the Hubbard-I limit (on PBEsol, with multiplets scaled as the lanthanides' are) gives NpOsB4 (Cmmm) a valence of the f ion in the Hubbard-I limit of 3 and a Hubbard-I charge-transfer energy ΔCT (filled bands → f shell) of 4.1 eV.
the Hubbard-I limit (on PBEsol, with multiplets scaled as the lanthanides' are) gives UIrGa (P-62m) a valence of the f ion in the Hubbard-I limit of 4 and a Hubbard-I charge-transfer energy ΔCT (filled bands → f shell) of 0.5 eV.
the Hubbard-I limit (on PBEsol, with multiplets scaled as the lanthanides' are) predicts that YNpMg2Ni8 (R3m) has a valence of the f ion in the Hubbard-I limit of 4 and a Hubbard-I charge-transfer energy ΔCT (filled bands → f shell) of 0.0 eV.
the Hubbard-I limit (on PBEsol, with multiplets scaled to measurement) gives EuCd2As2 (P-3m1) a valence of the f ion in the Hubbard-I limit of 2.
the Hubbard-I limit (on PBEsol, with multiplets scaled to measurement) gives Br4Cs2Eu (I4/mmm) a valence of the f ion in the Hubbard-I limit of 2.